DFT results

[r2SCANh] L21 Ru2MnGe (remark: in its own antiferromagnetic order): net magnetic moment μ = 0.00 μB/atom
[HSE06] SrIn2As2 in P63/mmc: bulk modulus B = 50 GPa
[BEEF-vdW] CdI2-type magnesium diiodide: V/N = 38.0 Å3/atom; vs expt.: volume = 34.18 Å³/atom (150 K, diffraction)
[r2SCAN+D3] half-Heusler hafnium nickel stannide: E_f = -0.70 eV per atom